At the B3LYP level, CsO8Te3Y in R-3, No. 148 (at the r2SCAN geometry) shows a computed band gap of 5.09 eV.
According to vdW-DF-cx, vacancy-ordered double perovskite Br6Rb2Te has a computed band gap of 1.83 eV. Experimentally, it has an optical gap of 2.07 eV (powder, UV-visible absorption edge).
According to HSE06, γ-CsI3Pb (geometry from r2SCAN plus rVV10 nonlocal correlation) has a computed band gap of 2.35 eV.
At the PBE level, Ba3Ho2P4S16 in Pbcn (remark: 4f levels left out) shows a computed band gap of 2.37 eV.